{"formula": "ordered Mg₀.₂₅Cd₁.₇₅C", "sg": "P4̄3m, no. 215", "xc": "HSE06", "volume [Å3/atom]": 16}
{"formula": "Mg₂Al₂S₃Te₂", "sg": "P3̄m1, no. 164", "case": "at a pressure of 4.5 GPa", "xc": "r2SCAN+D4", "volume [Å3/atom]": 22}
{"formula": "AlN", "sg": "Fm-3m", "xc": "HSE06", "volume [Å3/atom]": 8, "experiment": "AlN (P63mc): volume = 10.43 Å³/atom (diffraction)"}
{"formula": "TiZrPtSe₆", "sg": "P312, no. 149", "xc": "vdW-DF2", "volume [Å3/atom]": 27}